Formula; Symmetry; Method; Result; measured
marcasite-type osmium ditelluride; -; HSE06; theoretical band gap 1.12 eV; -
Gd2 Sb1; I4/mmm, tetragonal; r2SCAN; volume 29.2 Å³ per atom; -
Tl3ScF6; P21/c; r2SCAN; magnetic moment 0.00 μB per atom; -
Eu2 I2 O1; P-3m1, trigonal; r2SCAN+rVV10; formation energy -2.14 eV per atom; -
Fe1 O5 Rb1 S1; Pna2_1, orthorhombic; r2SCAN; "largest atomic moment 3.66 μB; magnetisation 0.00 T; lead of parallel spins over the best other order -268 meV per magnetic atom"; -
lithium perchlorate; F-43m, cubic; HSE06; formation energy -0.55 eV per atom; LiClO4 (Pnma): formation enthalpy = -381 kJ/mol, or -0.6581 eV/atom (298.15 K)
Cs2 H4 Mg1; I4/mmm, tetragonal; r2SCAN; electronic permittivity by r2SCAN 3.45; -
Be2 H7 O8 P3; P1, triclinic; PBE; volume 16.4 Å³ per atom; -
Co1 F6 Pt1 Rb2; P4/mmm, tetragonal; r2SCAN+U; volume 15.4 Å³ per atom; -
zirconium nitride bromide; P2_13, cubic; r2SCAN+rVV10; formation energy -1.55 eV per atom; -
Th2Zn17-type Y2Co17; -; PBE; magnetic moment 1.35 μB per atom; saturation moment per atom = 1.42 μB (Th2Zn17 type)
Ag2 Cd1 Ge1 S3 Se1; Pmn2_1, orthorhombic; r2SCAN; formation energy -0.42 eV per atom; -
F4 Li1 Mn1; C2/m, monoclinic; r2SCAN+rVV10; "largest atomic moment 3.21 μB; magnetisation 0.00 T; lead of parallel spins over the best other order 0.0 meV per magnetic atom"; -
Eu1 Li1 O2; Pnma, orthorhombic; the Hubbard-I limit (on PBEsol, with multiplets scaled to measurement); "charge-transfer energy from the filled bands to the 4f shell 3.4 eV; valence of the lanthanide in the Hubbard-I limit 3"; -
O12 Rb2 W3 Zn2; R3, rhombohedral; r2SCAN; volume 16.7 Å³ per atom; -
BaCO3; P63mc; r2SCAN; magnetic moment 0.00 μB per atom; -
B2 Hf1 Nb1; P4/mmm, tetragonal; r2SCAN; formation energy -0.59 eV per atom; -
barium diselenide; P6_3/mmc, hexagonal; DD-r2SCANH with spin-orbit coupling; theoretical band gap 3.01 eV; -
DyAuGa; Pnma; PBE; bulk modulus 93 GPa; -
Ge1 Li1 Sc1; P-62m, hexagonal; r2SCAN; "shear modulus 57.2 GPa; Young's modulus 135 GPa"; -
Cu1 S6 Ta1 W2; P6_3/mcm, hexagonal; PBE; theoretical least direct gap 0.92 eV; -
CoRuAs4; P2/m; r2SCAN; formation energy -0.34 eV per atom; -
(PH4)(HF2); P-421m; r2SCAN+D4; "density 1.68 g/cm³; energy above competing phases 32 meV/atom"; -
FeOCl; I41md; r2SCAN+U; density 3.69 g/cm³; FeOCl (Pmmn): density = 3.606 g/cm³ (single crystal, X-ray density)